DFT-r2SCAN run on monoclinic Nb2Ti4C3N3 [Pm, #6], -0.8% biaxial strain in the (001) plane finished: density of states within about 0.4 eV of the Fermi energy = 0.313 states/eV per atom, strain-induced change in total energy = 2.437 meV/atom, ⟨σ∥⟩ (tension positive) = -4.568 GPa
DFT (LDA) run on fcc palladium finished: K0 = 235 GPa [observed: bulk modulus = 180.8 GPa (300 K)]
CHGNet 0.3.0 (machine-learned potential) run on Cu2MnSnSe4 [Pmm2] finished: total-energy difference E − E(ordered I-42m) = 16.66 meV/atom
WC run on rhombohedral HfZrPb2O6 [R3m, #160], +1.6% uniaxial strain along [0001], other dimensions held finished: hole effective mass (harmonic mean over directions) = 0.954 m_0
DFT (LDA) run on Heusler LiAg2Sn [Fm-3m] finished: heat of formation = -0.26 eV/atom
DFT-PBE run on hexagonal BiAgSr [P6_3/mmc, #194] finished: a-axis lattice constant = 4.944 Å, c-axis length = 8.781 Å, crystallographic density Dx = 7.226 g/cc, ⟨dNN⟩ = 3.103 Å [observed: a = 4.876, c = 8.48 Å (diffraction)]
r2SCAN+rVV10 run on MoW2S5Se, isolated sheet (remark: doubtful) finished: EA = 3.94 eV
DFT-PBE run on cubic SnHf3O8 [P-43m, #215] finished: computed band gap = 3.81 eV
DFT-r2SCAN run on cubic WNiSrBaO6 [F-43m, #216], +0.8% uniaxial strain along [001] finished: volume = 12.8 Å3/atom
DFT-PBEsol run on rhombohedral CoAsO3 [R3c, #161] finished: density of states within about 0.2 eV of the Fermi energy = 0.246 states/eV per atom
DFT-PBE run on trigonal ZnHgCdSe3 [P3m1, #156] (remark: doubtful) finished: VRH shear modulus G = 16.05 GPa, Young's modulus (Voigt–Reuss–Hill average) = 43.18 GPa, C11 = 70.07 GPa, C12 = 36.01 GPa, C13 = 31.59 GPa, C33 = 81.05 GPa
PW91 run on AlB2-type zirconium diboride finished: density of states within about 0.2 eV of the Fermi energy = 0.105 states/eV per atom
MACE-MPA-0 (machine-learned potential) run on cubic Pt2Th [Fd-3m, #227] (remark: without LO-TO splitting) finished: highest optical phonon frequency at Γ = 205 cm-1
DFT (LDA) run on SnC [P63mc], started as P63mc (remark: doubtful: it includes the strain energy of another functional's geometry) finished: heat of formation = 0.79 eV/atom
DFT-PBEsol run on Al4As3Sb [Cm], +4.5% biaxial strain in the (010) plane (remark: doubtful: the gap is so narrow that the bands may be inverted) finished: hole effective mass (harmonic mean over directions) = 0.146 m_0
DFT-PBEsol run on cubic GaW4S8 [F-43m, #216], +1.5% biaxial strain in the (001) plane (remark: doubtful: the average over energy may be far from the value at the Fermi level itself, and can even change the other way) finished: density of states within about 0.4 eV of the Fermi energy = 0.373 states/eV per atom
DFT-PBEsol run on SnSi3O8 [C2], +3% uniaxial strain along [010] finished: strain-induced change in total energy = 0.797 meV/atom, uniaxial stress (tension positive) = 0.839 GPa
DFT-PBEsol run on L10 GaTi [P4/mmm, #123], +1.2% biaxial strain in the (001) plane finished: volume = 15.3 Å3/atom
optB88-vdW run on trigonal Ga2In2SSe3 [P3m1, #156] (remark: doubtful: it includes the strain energy of another functional's geometry) finished: heat of formation = -0.55 eV/atom
DFT-PBEsol run on orthorhombic Ti3TaSi2Ge2 [Pmmm, #47] finished: density of states within about 0.2 eV of the Fermi energy = 0.621 states/eV per atom
PBE+D3(BJ) run on trigonal ordered NbS0.25Se1.75 [P3m1, #156] finished: heat of formation = -0.90 eV/atom
DFT-PBEsol run on SC16 gallium(III) arsenide (remark: doubtful; without LO-TO splitting) finished: highest optical phonon frequency at Γ = 248 cm-1 [observed: GaAs (F-43m): highest zone-centre phonon = 269 cm⁻¹ (far-infrared ellipsometry)]
DFT (LDA) run on monoclinic Re2W2Se7Te [Pm, #6], +3% uniaxial strain along [100] finished: computed band gap = 0.00 eV
DFT-PBEsol run on orthorhombic Al4PAs2Sb [Pmm2, #25], +3% biaxial strain in the (001) plane, other dimensions held finished: computed band gap = 0.74 eV
HSE06@PBE run on tetragonal PbSrF4 [P4/nmm, #129], on the lattice of BaPbF4 finished: computed minimum direct band gap = 5.532 eV
WC run on K2CuBiBr6 [Fm-3m] finished: computed band gap = 0.56 eV
PET-MAD-S 1.6 (machine-learned potential) run on α-quartz silicon dioxide [P3_221, #154], +2.4% biaxial strain in the (10-10) plane, other dimensions held finished: strain-induced change in total energy = 5.028 meV/atom, ⟨σ∥⟩ (tension positive) = 2.501 GPa
DFT-PBE run on tetragonal PdCoFe2 [P4/mmm, #123] finished: volume = 12.7 Å3/atom
DFT (LDA) run on cubic cuprous sulfide [Pn-3m, #224] finished: crystallographic density Dx = 4.701 g/cc, ⟨dNN⟩ = 2.090 Å, a-axis lattice constant = 4.826 Å, average of the 4 shortest interatomic distances from the S site = 2.090 Å [observed: Cu2S (chalcocite, P21/c): density = 5.7 g/cm³ (given as specific gravity)]
MS2 run on orthorhombic potassium aluminum tetrafluoride [Cmmm, #65] finished: computed minimum direct band gap = 7.166 eV
revPBE run on tetragonal titania [P4_2nm, #102] (remark: doubtful) finished: CBM effective mass = 1.12 m_0 [observed: TiO2 (anatase, I41/amd): electron mass = 1 m_e (smallest effective mass, slightly oxygen-deficient)]
DFT (LDA) run on FePtPdNi [Pmmm], +0.75% biaxial strain in the (010) plane finished: magnetization M = 1.13 Bohr magnetons per atom